Simulation summary

Te (space group Pm-3m), -3% strain applied along the [110] axis / PBEsol / V/N 31.2 Å³/atom [experimental value: unstrained Te (P3121): volume 34.00 Å³/atom (diffraction)]
Ta2CrCsO7 (space group Pmc2_1) / PBE+U / V/N 14.6 Å³/atom
Ni3Pt3Fe2 (space group P-4m2), biaxial ε∥ = -2%, (001) plane / PET-OMat-S (machine-learned potential) / V/N 12.5 Å³/atom
MnGa2S4 (space group I-4), spins alternating (101) planes / PBEsol / V/N 21.1 Å³/atom [experimental value: MnGa2S4 (C2/c): volume 20.77 Å³/atom (diffraction)]
In3AlGa4As8 (space group R3m) / LDA / V/N 24.0 Å³/atom
C54 TiSi2 (space group Fddd), +2% strain applied along the [001] axis / PBEsol / V/N 14.0 Å³/atom [experimental value: unstrained TiSi2 (Fddd): volume 14.14 Å³/atom (diffraction)]
CsCl-type InPd, -3% strain applied along the [110] axis / MACE-MPA-0 (machine-learned potential) / V/N 17.7 Å³/atom
SnCdCs2Br5Cl (space group Amm2) / SevenNet-0 (machine-learned potential) / V/N 37.4 Å³/atom